DFT results

hybrid DFT (HSE06) run on Ta2Al3Gd4TlO16 [Cc] finished: calculated direct band gap = 4.37 eV
hybrid DFT (HSE06) run on Gd3RuO7 [Cmcm] finished: calculated direct band gap = 2.42 eV, calculated band gap with SOC = 2.12 eV
r²SCAN+rVV10 run on SnPbK2Br2Cl4 [P21/c] finished: calculated direct band gap = 1.99 eV
hybrid DFT (HSE06) run on EuCu11SiO16P3 [Cm] finished: calculated direct band gap = 1.18 eV
r²SCAN+rVV10 run on Sr2Pb4O2H2S5 [R-3m] finished: calculated direct band gap = 1.11 eV
hybrid DFT (HSE06) run on In4HgMgSe8 [Pm] finished: calculated direct band gap = 0.80 eV, calculated band gap with SOC = 0.73 eV
hybrid DFT (HSE06) run on Mg2HfTe4 [Cmmm] finished: calculated direct band gap = 0.90 eV
DFT (r2SCAN) run on InAgBa2O4 [P4/mmm] finished: calculated direct band gap = 2.17 eV
hybrid DFT (HSE06) run on RuSi2 [Cmce] finished: calculated direct band gap = 1.14 eV, calculated band gap with SOC = 1.15 eV
hybrid DFT (HSE06) run on NbCuF8 [P21/c] finished: calculated direct band gap = 3.85 eV, calculated band gap with SOC = 3.83 eV
hybrid DFT (HSE06) run on Be4BCl3F8 [Amm2] finished: calculated direct band gap = 6.19 eV
HSE06+D3 run on Sn3PbRb8Te12 [C2] finished: calculated direct band gap = 1.39 eV, volumetric mass density = 5.31 g/cm³, signed distance to the hull of all other phases (positive above) = 27 meV atom⁻¹
r²SCAN0 run on AlGaPt7Sr7F48 [P1] finished: calculated direct band gap = 5.19 eV, volumetric mass density = 5.20 g/cm³, signed distance to the hull of all other phases (positive above) = 51 meV atom⁻¹
hybrid DFT (HSE06) run on Sm6Sr5Na5SbS15 [I-4m2] (remark: 4f levels left out) finished: calculated direct band gap = 2.11 eV, calculated band gap with SOC = 2.02 eV
hybrid DFT (HSE06) run on SnLa6Te7 [P21] finished: calculated direct band gap = 0.50 eV
hybrid DFT (HSE06) run on WSb2O6 [P21/c] finished: calculated direct band gap = 2.85 eV, calculated band gap with SOC = 2.76 eV; vs expt.: WSb2O6 (P-1): band gap 2.42 eV (nanostructure, UV-vis absorption edge of a suspension), band gap 2.38 eV (nanostructure, UV-vis absorption edge of a suspension)
hybrid DFT (HSE06) run on HfPb2O4 [P42/mbc] finished: calculated direct band gap = 3.32 eV, calculated band gap with SOC = 3.13 eV
hybrid DFT (HSE06) run on CaCdO4 [P21/c] finished: calculated direct band gap = 4.10 eV, calculated band gap with SOC = 3.96 eV
hybrid DFT (HSE06) run on MoLaCa2O5N [Cmc21] finished: calculated direct band gap = 4.48 eV, calculated band gap with SOC = 4.37 eV
hybrid DFT (HSE06) run on Sn3O2F2 [C2/c] finished: calculated direct band gap = 1.31 eV, calculated band gap with SOC = 1.30 eV
hybrid DFT (HSE06) run on Bi8La10O27 [P1] finished: calculated direct band gap = 2.31 eV, calculated band gap with SOC = 2.19 eV, volumetric mass density = 7.10 g/cm³, signed distance to the hull of all other phases (positive above) = 6 meV atom⁻¹
DFT (r2SCAN) run on Al2BeCuGeAs3S2 [C222] finished: calculated direct band gap = 1.12 eV
HSE06+D3 run on silicon diselenide [P42/nmc] finished: calculated direct band gap = 1.85 eV, calculated band gap with SOC = 1.82 eV, volumetric mass density = 4.32 g/cm³, signed distance to the hull of all other phases (positive above) = 34 meV atom⁻¹; vs expt.: SiSe2 (phase not stated): band gap 2.4 eV, density 3.665 g/cm³
hybrid DFT (HSE06) run on NbCsTeO6 [P312] finished: calculated direct band gap = 3.62 eV, volumetric mass density = 4.53 g/cm³, signed distance to the hull of all other phases (positive above) = 79 meV atom⁻¹
hybrid DFT (HSE06) run on MoSi7Se8S7F [P1] finished: calculated direct band gap = 2.71 eV
hybrid DFT (HSE06) run on Ag2GeTe2S [Cmc21] finished: calculated direct band gap = 0.90 eV
hybrid DFT (HSE06) run on ordered Hg0.625Zn0.375S [I-4m2] finished: calculated direct band gap = 1.24 eV
hybrid DFT (HSE06) run on arsenic monoxide [P21/c] finished: calculated direct band gap = 1.10 eV, calculated band gap with SOC = 1.10 eV
hybrid DFT (HSE06) run on Al2In2CuF15 [R-3c] finished: calculated direct band gap = 4.15 eV, calculated band gap with SOC = 4.09 eV
DFT (r2SCAN) run on Zn3Mg7Li2O11 [P4/mmm] finished: calculated direct band gap = 2.48 eV
hybrid DFT (HSE06) run on Hf2N2Te [P42/mmc] finished: calculated direct band gap = 1.56 eV, calculated band gap with SOC = 1.27 eV
DFT (r2SCAN) run on BeCo2O4 [Pnma], no spin finished: calculated direct band gap = 1.41 eV